Formula & Symmetry & System & Functional & Remark & Result & measured \\
\hline
MoS4Ti & P-6m2, hexagonal & - & DFT (LDA) & doubtful & density of states N(E) averaged over approximately E_F ± 0.2 eV 0.219 states/eV per atom & - \\
HfMoSi2C4 & P3m1 & -3% biaxial strain in the (0001) plane & DFT (r2SCAN) & doubtful & density of states N(E) averaged over approximately E_F ± 0.2 eV 0.246 states/eV per atom & - \\
Au2CuMn3Sn2 & Amm2, orthorhombic & uniaxial strain ε = +2% along [100] & DFT (PBEsol) & - & density of states N(E) averaged over approximately E_F ± 0.2 eV 0.793 states/eV per atom; spin polarization ratio near the Fermi energy -43.03 %; maximum local spin moment 3.317 μ_B & - \\
AsLi2NPb & P4/mmm, tetragonal & - & r²SCAN+D3(BJ) & - & density of states N(E) averaged over approximately E_F ± 0.2 eV 0.532 states/eV per atom & - \\
N5Ti4V & R-3m, rhombohedral & - & SCAN & - & density of states N(E) averaged over approximately E_F ± 0.2 eV 0.449 states/eV per atom & - \\
MgCu2-type Fe2Zr & - & - & DFT (PBEsol) & doubtful & density of states N(E) averaged over approximately E_F ± 0.2 eV 0.848 states/eV per atom & - \\
N3NbTi2 & Immm, orthorhombic & - & DFT (r2SCAN) & - & density of states N(E) averaged over approximately E_F ± 0.2 eV 0.404 states/eV per atom & - \\
Al2CoIr & Fm-3m, cubic & uniaxial strain ε = +2% along [111] & DFT (PBE) & - & density of states N(E) averaged over approximately E_F ± 0.2 eV 0.396 states/eV per atom; average Fermi velocity 3.521 10⁵ m/s & - \\
PPb3Sb & P3m1, trigonal & at 2 GPa & DFT (PBE) & - & density of states N(E) averaged over approximately E_F ± 0.2 eV 0.280 states/eV per atom & - \\
FeO & Fm-3m, cubic & - & DFT (r2SCAN) & - & density of states N(E) averaged over approximately E_F ± 0.2 eV 0.601 states/eV per atom; spin polarization ratio near the Fermi energy -99.92 %; maximum local spin moment 3.678 μ_B & ordered moment = 4.03 μB (for Fe, for the composition Fe₀.₉₉O, at 8 K, by neutron diffraction, on a powder) \\
Bi2I2SbTa & P-6m2, hexagonal & - & rev-vdW-DF2 & - & density of states N(E) averaged over approximately E_F ± 0.2 eV 0.698 states/eV per atom & - \\
Sb & P6_3/mmc, hexagonal & - & DFT (PBEsol) & - & density of states N(E) averaged over approximately E_F ± 0.2 eV 0.664 states/eV per atom; average Fermi velocity 11.22 10⁵ m/s & - \\